DFT results

Within MACE-MPA-0 (machine-learned potential), Cd2SnO4 in Fd-3m is found to have a volume of 14.4 Å³ per atom. Experimentally, Cd2SnO4 (Pbam) has a volume of 12.51 Å³/atom (diffraction).
Within vdW-DF-C09, LiH₂N in P4̄2₁m, #113 is found to have a theoretical band gap of 3.80 eV.
Ag2CO3 in P63/mmc was studied in PBE+D3(BJ), where its volume equals 13.7 Å³ per atom. In the lab, Ag2CO3 (P21/m) shows a volume of 12.57 Å³/atom (diffraction).
titanium dioxide (TiO₂) in P3₁21, #152 (uniaxially strained by -1.5% along [0001]) was studied in MACE-MPA-0 (machine-learned potential), where its volume equals 19.6 Å³ per atom. When unstrained TiO2 (P42/mnm) is measured, the volume is 10.39 Å³/atom (diffraction).
Within PBE+U, TiGeO4 in Pmn21 is found to have a mean electron mass of 0.50 electron masses.
PdNi₆Cu₂Sn₃ in P3̄m1, #164 (at p = 1.5 GPa) was studied in GGA-PBEsol, where its density of states within about 0.4 eV of the Fermi level equals 0.556 states/eV per atom.
Pb₂CuCdO₄ in P4/mmm, #123 (at p = 6 GPa) was studied in LDA, where its density of states within about 0.2 eV of the Fermi level equals 0.128 states/eV per atom.
Within LDA, NaCuNb₂O₆ in R3, #146 (remark: doubtful) is found to have a hole mass (harmonic mean over directions) of 3.772 m_e.
Within GGA-PBE, zirconium germanate (ZrGeO₄) in P2/c, #13 is found to have a mean distance from the Ge site to its 6 nearest neighbours of 1.951 Å.
La₂ScAlO₆ in P6̄m2, #187 was studied in PBEsol0, where its theoretical band gap equals 5.61 eV.
Within GGA-PBE, Sc₂In₃BN₆ in Cm, #8 is found to have a hole mass (harmonic mean over directions) of 1.068 m_e.
KNbSe₂ in P6₃/mmc, #194 (under biaxial strain of -3% in the (0001) plane) was studied in PET-OMAD-S (machine-learned potential), where its energy relative to the unstrained cell equals 18.41 meV/atom and its mean in-plane stress, positive in tension equals -4.486 GPa.